Calculated properties

Formula & Symmetry & System & Theory & Remark & Calculated bandgap [eV] & experiment \\
\hline
PbSi5 & No. 11 & - & HSE06 & - & 0.32 & - \\
BaSrCd2Sb4 & P4mm & 1 + 1 superlattice & PBEsol & - & 0.00 & - \\
neptunyl difluoride & - & 2D sheet, two layers, parallel, O over O & HSE03 & - & 3.20 & - \\
Cd3Zn3Se2Te4 & No. 6 & - & PBE0@PBE & - & 1.86 & - \\
cubic calcium titanium trioxide & No. 221 & - & DD-r²SCANH & - & 3.67 & CaTiO3 (orthorhombic perovskite, Pnma): band gap 3.46 eV \\
paramontroseite vanadium(IV) oxide & - & - & HSE06 & doubtful & 0.83 & VO2 (monoclinic, P21/c): band gap 0.7 eV (low-temperature semiconducting phase) \\
LuScH2Br4 & No. 187 & 1 + 1 superlattice & HSE06+D3(BJ) & - & 3.78 & - \\
Tl2K2SeS & Pmc21 & 1 + 1 superlattice & r²SCAN0 & - & 2.67 & - \\
SrNiCuSi & P63mc & - & HSE06 & - & 0.00 & - \\
TiRh2 & No. 12 & - & HSE06 & - & 0.00 & - \\
CaYPd4Si2P2 & No. 99 & 1 + 1 superlattice & HSE06 & - & 0.00 & - \\
MgAlGaSe4 & P222 & 1 + 1 superlattice & HSE06 & - & 2.44 & - \\
ordered NdCd0.5Hg0.5 & No. 123 & 1 + 1 superlattice & HSE06 & - & 0.00 & - \\
zinc-blende Si0.5Sn0.5 & - & - & HSE06 & - & 1.11 & - \\
CoInSn & No. 127 & 1 + 1 superlattice & HSE06 & - & 0.00 & - \\
CoPdMnNi & No. 160 & 1 + 1 superlattice & HSE06 & doubtful: it relaxed to a cell whose proportions differ from the given one's by over 8% & 0.00 & - \\
CuPtAl3 & No. 13 & 2 + 2 superlattice & PBEsol & - & 0.00 & - \\
LiIrNiGa & No. 216 & - & vdW-DF2 & - & 0.00 & - \\
V3Mo3Sn2 & No. 148 & 2 + 2 superlattice & HSE06 & - & 0.00 & - \\
Ta2Rh2Cu2Ni3Pt3 & No. 160 & 2 + 2 superlattice & PBEsol & - & 0.00 & - \\
CrMnAsP & No. 4 & 2 + 2 superlattice & PBEsol & - & 0.00 & - \\
zinc tin trioxide & - & 2D sheet & r²SCAN+rVV10 & - & 0.00 & - \\
ordered HfZr0.5Ti0.5CSi & No. 6 & 1 + 1 superlattice & vdW-DF-cx & - & 0.00 & - \\
ordered Ca3Si0.5Ge0.5O & No. 123 & 2 + 2 superlattice & AM05 & - & 0.00 & Ca3Si0.5Ge0.5O (alloy, Pnma): band gap 0.84 eV (diffuse reflectance) \\